crystal & space group & system & functional & result & lab value \\
\hline
trigonal MoTa2C3 & P-3m1, No. 164 & - & PBEsol & density 12.80 g/cm³; mean nearest-neighbour distance 2.198 Å; unit cell dimension a 3.118 Å; c 7.613 Å; average nearest-neighbor distance at the 6-coordinate Mo site 2.190 Å & - \\
tetragonal ScAl2N3 & I-4m2, No. 119 & - & PBEsol & density 3.344 g/cm³; mean nearest-neighbour distance 1.942 Å; unit cell dimension a 3.200 Å; c 13.67 Å; average nearest-neighbor distance at the 4-coordinate Sc site 2.061 Å & - \\
gallium(III) arsenide & - & under biaxial strain of -1.2% in the (001) plane & PBEsol & density 5.369 g/cm³; mean nearest-neighbour distance 2.440 Å; smallest first-neighbour distance of gallium 2.440 Å; first-shell Ga bond distance (max.) 2.440 Å; strain component in the direction normal to (001) 1.071 % & unstrained GaAs (cubic, F-43m): density = 5.32 g/cm³ (298 K) \\
wurtzite MgSe & P63mc & - & PBEsol & density 3.279 g/cm³; mean nearest-neighbour distance 2.569 Å; unit cell dimension a 4.220 Å; c 6.783 Å; average nearest-neighbor distance at the 4-coordinate Mg site 2.571 Å & a = 4.145, c = 6.723 Å (hexagonal); MgSe (rock salt, Fm-3m): density = 4.21 g/cm³ \\
NiCoSi2 & P4/mmm & - & PBEsol & density 6.770 g/cm³; mean nearest-neighbour distance 2.393 Å; unit cell dimension a 2.773 Å; c 5.544 Å; average nearest-neighbor distance at the 14-coordinate Ni site 2.570 Å & - \\
9R metallic lithium & R-3m, No. 166 & - & PBEsol & density 0.574 g/cm³; mean nearest-neighbour distance 3.037 Å; unit cell dimension a 3.037 Å; c 22.62 Å; minimum distance from Li to any other atom 3.037 Å & a = 3.101, c = 22.765 Å (20 K, diffraction); Li (Im-3m): density = 0.5326 g/cm³ (single crystal, 298 K) \\
RuWN & P4/nmm & - & PBEsol & density 14.58 g/cm³; mean nearest-neighbour distance 2.294 Å; unit cell dimension a 2.802 Å; c 8.672 Å; mean first-shell distance ⟨R⟩ for the Ru site 2.661 Å & - \\
trigonal Ta2VTiC2 & P3m1, No. 156 & - & PBEsol & density 10.60 g/cm³; mean nearest-neighbour distance 2.115 Å; unit cell dimension a 3.025 Å; c 9.586 Å; average nearest-neighbor distance at the 3-coordinate Ti site 2.125 Å & - \\